In₃Ga₃S₂Se₄ (Cm), -3% uniaxial strain along [100]; LDA; theoretical smallest valence-to-conduction band gap at the same k-point 0.336 eV
TiSn₃S₅Se₃ (Pm); PBE+D3(BJ); mean atomic volume 22.6 A^3/atom
ScInAl₂O₆ (R3); SevenNet-l3i5 (machine-learned potential); elastic stiffness c44 87.18 GPa; isotropic Poisson ratio (VRH) 0.275; isotropic aggregate VP 7.708 km s⁻¹; transverse sound velocity vt of the polycrystalline aggregate 4.294 km s⁻¹; Debye characteristic temperature from elastic data 654.1 K
AlCl₃ (C2/m), +0.5% uniaxial strain along [010]; PET-OMAD-S+D3(BJ) (machine-learned potential); mean atomic volume 21.2 A^3/atom [measured: unstrained AlCl3 (C2/m): volume = 22.09 Å³/atom (diffraction)]